Computed values

[PBEsol] W2MoO9 (Cmmm), -0.8% biaxial strain in the (001) plane: V/N = 14.8 Å3/atom
[PET-OMat-S (machine-learned potential)] orthorhombic ordered W0.6Mo0.4N (Amm2): lowest ω_opt(Γ) (< 0 if imaginary) = 56.79 cm^-1
[PBEsol] cubic Al1 Mo6 Pt1 (Pm-3), +1.6% biaxial strain in (110), no Poisson relaxation: E_strained − E_unstrained = 13.71 meV per atom, avg. in-plane stress (+ = tension) = 9.068 GPa
[PBEsol] tetragonal Al5 Rh4 Ru1 (P4/m): formation energy = -1.04 eV/atom
[r2SCAN+D3(BJ)] trigonal Cd3 Mg3 S1 Se5 (P3m1): calculated band gap E_g = 1.85 eV
[PBEsol] ReSSe, sheet: formation energy = -0.20 eV/atom
[LDA] GaAlN2 (P3m1): hole effective mass (harmonic mean over directions) = 0.626 m_0
[MACE-MPA-0+D3(BJ) (machine-learned potential)] rhombohedral ordered Ga0.5Al1.5O3 (R-3), biaxial ε_∥ = -2%, (0001) plane: V/N = 9.2 Å3/atom
[HSE06] wurtzite aluminum antimonide, biaxial ε_∥ = -0.5%, (11-20) plane: calculated minimum vertical band gap = 1.446 eV [observed: unstrained AlSb (F-43m): smallest direct gap 2.22 eV (300 K)]
[LDA] S1 Se1 Zr1, 2D sheet: lowest ω_opt(Γ) (< 0 if imaginary) = 120.5 cm^-1
[PET-MAD-S 1.6 (machine-learned potential)] BaSrTi2O6 (Amm2), +1.5% biaxial strain in the (001) plane: V/N = 12.6 Å3/atom
[SevenNet-0 (machine-learned potential)] rhombohedral Al1 Bi1 O6 Sc2 (R3), -1% axial strain in the [0001] direction: E_strained − E_unstrained = 0.564 meV per atom, uniaxial tensile stress (negative in compression) = -1.495 GPa
[r2SCAN+D3(BJ)] HfPtSe4 (C2/m), -1% biaxial strain in the (100) plane: V/N = 23.4 Å3/atom
[PBE+D3(BJ)] rhombohedral As1 Ga1 In1 Sb1 (R3m): V/N = 28.9 Å3/atom
[vdW-DF-C09] trigonal Br1 Ga1 Sb1 (P-3m1): near-Fermi-level density of states (DOS, window half-width ≈ 0.2 eV) = 0.419 states/eV per atom
[PBEsol] double perovskite BYNO: calculated minimum vertical band gap = 3.008 eV [observed: band gap 3.8 eV (powder, diffuse reflectance)]
[PBEsol] rhombohedral N1 S1 Zr2 (R-3m): V/N = 14.7 Å3/atom
[PBEsol] Y2InGaO6 (P-6m2), +1% biaxial strain in the (0001) plane: unit-cell edge length a = 3.626 angstrom, lattice parameter c = 11.67 angstrom, volumetric mass density = 5.727 g/cm³, average nearest-neighbor distance = 2.062 angstrom, shortest Y–neighbor distance in the first coordination shell = 2.284 angstrom, maximum first-shell bond length around yttrium = 2.304 angstrom
[PBEsol] Sr2SbNbO6 (Pmm2): average electron effective mass = 1.88 m_0
[HSE06] GST124, 2D sheet, uniaxial ε = +4% along the shortest lattice translation (remark: doubtful: the step to a band edge, which was taken from another method's bands, may not hold here): valence band maximum below the vacuum level = 4.84 eV
[PET-MAD-S 1.6 (machine-learned potential)] monoclinic ordered NiGe0.5Si0.5 (P2_1), biaxial ε_∥ = +1%, (001) plane (remark: doubtful: it relaxed to a cell whose proportions differ from the given one's by over 8%): E_strained − E_unstrained = 0.444 meV per atom, avg. in-plane stress (+ = tension) = 0.461 GPa
[MACE-MPA-0 (machine-learned potential)] trigonal Cd1 Se1 Te3 Zn3 (P3m1), at a pressure of 3 GPa (remark: without LO-TO splitting): highest phonon wavenumber at q = 0 (without LO–TO splitting) = 197 cm^-1
[PBEsol] rhombohedral Mn2 Nb1 Ni1 O6 (R3) (remark: not the ground state): formation energy = -1.78 eV/atom
[PBEsol] zinc-blende copper(I) bromide, +2% biaxial strain in (111), no Poisson relaxation: average electron effective mass = 0.11 m_0 [observed: unstrained CuBr (F-43m): electron mass 0.21 m_e (quoted handbook value)]
[PET-OMAD-S (machine-learned potential)] tetragonal As1 Ba1 Hg2 P1 (P4mm) (remark: without LO-TO splitting): highest phonon wavenumber at q = 0 (without LO–TO splitting) = 245 cm^-1
[Stillinger-Weber (force field)] HgZnSSe (R3m): lowest ω_opt(Γ) (< 0 if imaginary) = 74.98 cm^-1
[r2SCAN] rock-salt tin antimonide, biaxial ε_∥ = +3%, (001) plane: calculated band gap E_g = 0.00 eV [observed: unstrained SnSb (phase not stated): band gap 0 eV (a metal, no gap)]
[RPBE] TiZrGe (Cmcm), +2.4% biaxial strain in the (001) plane (remark: doubtful): Fermi-level density of states = 1.381 states/eV per atom
[PBE+D3(BJ)] SnPtS2Se2 (P2/m): lowest ω_opt(Γ) (< 0 if imaginary) = 93.16 cm^-1
[PBE] orthorhombic Pb4 S1 Se1 Te2 (Pmm2) (remark: without LO-TO splitting): highest phonon wavenumber at q = 0 (without LO–TO splitting) = 160 cm^-1
[PBEsol] Cd2SSe (P3m1), +1.5% biaxial strain in the (0001) plane: unit-cell edge length a = 4.278 angstrom, lattice parameter c = 6.792 angstrom, volumetric mass density = 5.179 g/cm³, average nearest-neighbor distance = 2.567 angstrom, shortest Cd–neighbor distance in the first coordination shell = 2.536 angstrom, maximum first-shell bond length around cadmium = 2.651 angstrom
[rSCAN] rhombohedral C2 Cr1 Mo1 (R-3m), biaxial ε_∥ = +1%, (0001) plane: calculated band gap E_g = 0.00 eV